{"compound": "La2Ni2In", "space_group": "P4/mbm, No. 127", "system": "shear strain of +1.12% between the [100] and [001] directions", "method": "MACE-MPA-0 (machine-learned potential)", "E(ε) − E(0) [meV/atom]": 0.307, "shear stress component [GPa]": 0.387}
{"compound": "GaAlN2", "space_group": "P3m1", "system": "+2.4% biaxial strain in the (0001) plane", "method": "HSE06@PBE", "theoretical bandgap energy [eV]": 3.81}
{"compound": "ordered CsPbCl1.5Br1.5", "space_group": "Pmmm, No. 47", "method": "HSE03", "remark": "doubtful: it includes the strain energy of another functional's geometry", "configurational energy (P-4m2 ordering taken as zero) [meV/atom]": -6.190}
{"compound": "Cu", "space_group": "Fm-3m", "expt.": "volume = 11.81 Å³/atom (diffraction)", "method": "r²SCAN", "atomic volume [A^3/atom]": 11.6}
{"compound": "YSc2N3", "space_group": "I4/mmm", "method": "r²SCAN", "remark": "without LO-TO splitting", "top zone-centre optical mode [cm^-1]": 603}
{"compound": "TiNbCo4", "space_group": "Pmma, No. 51", "system": "+2.4% (010) biaxial strain", "method": "PET-OMat-S (machine-learned potential)", "E(ε) − E(0) [meV/atom]": 15.07, "mean in-plane stress σ∥ (positive = tensile) [GPa]": 7.442}
{"compound": "WVC2", "space_group": "Pmm2, No. 25", "method": "GGA-PBEsol", "E_form [eV atom⁻¹]": -0.16}
{"compound": "Pb2ZrSnO6", "space_group": "Amm2, No. 38", "system": "pressure: 9 GPa", "method": "r²SCAN", "lattice constant a [Å]": 8.073, "b-axis lattice constant [Å]": 5.768, "unit-cell parameter c [Å]": 5.793, "calculated density [g/cm3]": 8.867, "mean nearest-neighbor separation [Å]": 2.086, "shortest center-to-vertex distance in the O coordination polyhedron [Å]": 1.993}
{"compound": "Hf2Zr2GeO10", "space_group": "R-3m, No. 166", "method": "MACE-MPA-0 (machine-learned potential)", "E_form [eV atom⁻¹]": -3.08}
{"compound": "ordered Cd0.5Hg0.5S0.5Se0.5", "space_group": "P3m1, No. 156", "system": "under uniaxial strain of -1.6% in the [0001] direction", "method": "HSE", "theoretical bandgap energy [eV]": 0.52}
{"compound": "AuSn2Sb2", "space_group": "Aea2, No. 41", "system": "-1% (001) biaxial strain", "method": "GGA-PBE", "remark": "doubtful", "density of states N(E) averaged over approximately EF ± 0.2 eV [states/eV per atom]": 0.469}
{"compound": "cubic lead titanate", "method": "GGA-PBE", "theoretical minimum direct energy gap [eV]": 1.646}
{"compound": "ZnInGaTe4", "space_group": "C2, No. 5", "system": "-3% (001) biaxial strain", "method": "GGA-PBEsol", "theoretical bandgap energy [eV]": 0.60}
{"compound": "MgMn2Te3", "space_group": "P-3m1, No. 164", "method": "HSEsol", "theoretical bandgap energy [eV]": 1.56}
{"compound": "HfSnO4", "space_group": "Cmmm, No. 65", "system": "under uniaxial strain of -1.2% in the [100] direction", "method": "GGA-PBEsol", "longest O bond length in the first coordination shell [Å]": 2.086, "average Poisson strain [%]": 0.198}
{"compound": "sodium bismuth titanate (NaBiTi2O6)", "space_group": "P4mm, No. 99", "expt.": "NaBiTi2O6 (alloy, R3c): band gap = 3.26 eV (diffuse reflectance)", "method": "HSE", "theoretical minimum direct energy gap [eV]": 4.086}
{"compound": "ordered Al0.5Ga0.5P0.5As0.5", "space_group": "Pmc21, No. 26", "system": "shear strain of +1.2% between the [001] and [010] directions", "method": "PBE+D3(BJ)", "hole effective mass (harmonic mean over directions) [m_0]": 0.272}
{"compound": "Be4La2YScO10", "space_group": "P1", "system": "-1% uniaxial strain along [001]", "method": "GGA-PBEsol", "E(ε) − E(0) [meV/atom]": 0.560, "uniaxial stress (+ tensile, − compressive) [GPa]": -1.419}
{"compound": "tin diselenide (SnSe2)", "system": "2D sheet, biaxially strained in plane by +2%", "method": "GLLB-SC", "theoretical minimum direct energy gap [eV]": 1.908}
{"compound": "Li2PbHfSe4", "space_group": "Pmm2, No. 25", "method": "WC", "atomic volume [A^3/atom]": 22.9}
{"compound": "tausonite (strontium titanate)", "system": "pressure: 5 GPa", "expt.": "SrTiO3 (Pm-3m): electron mass = 1.5 mₑ (a cyclotron mass, at a low temperature, by quantum oscillations, on electron-doped single crystals)", "method": "LDA", "electron effective mass [m_0]": 0.51}
{"compound": "Co5Pd3", "space_group": "C2/m, No. 12", "system": "under uniaxial strain of -3% in the [010] direction", "method": "GGA-PBEsol", "lattice constant a [Å]": 8.520, "b-axis lattice constant [Å]": 2.526, "unit-cell parameter c [Å]": 9.057, "calculated density [g/cm3]": 10.62, "mean nearest-neighbor separation [Å]": 2.492, "shortest center-to-vertex distance in the Pd coordination polyhedron [Å]": 2.513}
{"compound": "YTaO4", "space_group": "P-4m2", "system": "on the lattice of TiTaO4", "expt.": "unstrained YTaO4 (C2/c): band gap = 5.0 eV (transmittance)", "method": "GGA-PBEsol", "theoretical minimum direct energy gap [eV]": 2.248}
{"compound": "SmTiO2S", "space_group": "P4/mmm", "method": "MACE-MPA-0 (machine-learned potential)", "c44 [GPa]": 24.79, "Poisson's ratio from the Hill-averaged bulk and shear moduli": 0.343, "polycrystalline longitudinal elastic wave velocity vl [km/s]": 6.076, "polycrystalline shear wave velocity [km/s]": 2.968, "Debye temperature from elastic constants [K]": 403.9}